First-principles data

| compound | space group | case | method | result | expt. |
|---|---|---|---|---|---|
| cubic tungsten trioxide (WO₃) | Pm3̄m, cubic | - | AM05 | Voigt–Reuss–Hill shear modulus 130.7 GPa; E_VRH 332.8 GPa; structural energy difference relative to the P4/nmm form 23.08 meV per atom; isotropic Poisson ratio (VRH) 0.273; polycrystalline longitudinal sound velocity 7.766 km/s | - |
| cubic Co4 Ti1 W1 | F4̄3m, cubic | +1.5% isotropic strain within the (111) plane | DFT (PBE) | density of electronic states g(E) within roughly 0.2 eV on either side of the Fermi level 1.621 states/eV per atom; spin polarization near EF -19.36 %; largest on-site spin moment 0.597 μB; strain energy Es 7.125 meV per atom; average of the two in-plane principal stresses (tension taken as positive) 6.352 GPa | - |
| rhombohedral Cd1 Se2 Zn1 | R3m, rhombohedral | - | RPBE | calculated energy gap 0.66 eV | Cd1 Se2 Zn1 (alloy, F-43m): band gap 2.1 eV (experimental value quoted from Adachi's 2009 compilation) |
| monoclinic Mg2 O7 Sb2 | C2/m, monoclinic | - | DFT (LDA) | calculated energy gap 2.14 eV | - |
| rhombohedral Bi7 Sb1 | R3m, rhombohedral | uniaxial strain ∥ [0001]: +1% | DFT (PBE) | calculated energy gap 0.00 eV | - |
| monoclinic Ag1 As1 O3 | C2/c, monoclinic | shear strain of +3.6% between the [100] and [010] directions | DFT (PBE) | mean distance to the closest neighbouring atom 1.808 Å; shortest O–neighbor distance in the first coordination shell 1.666 Å; longest O bond length in the first coordination shell 1.810 Å | - |
| tetragonal Mg2 N2 Zn1 | I4/mmm, tetragonal | - | DFT (PBE) | atomic volume 12.3 Å3/atom | - |
| BaHBr | P4/nmm | - | DFT (PBE) | minimum optical phonon frequency ω_min at the Γ point (imaginary modes negative) 68.04 cm⁻¹; ⟨ε∞⟩ 3.899; n∞ (orientational average) 1.975; Δn (ne − no) -0.010 | - |